formula  symmetry  system  lab value  functional  maximum local spin moment [μB]  strain energy E$_{s}$ [meV atom⁻¹]
CuV2O6  P-1  +1.5% biaxial strain in the (010) plane  unstrained CuV2O6 (triclinic, P-1): ordered moment 0.7 μB (for Cu, 0 K, powder neutron diffraction with NMR extrapolation)  DFT (PBEsol)  0.561  2.658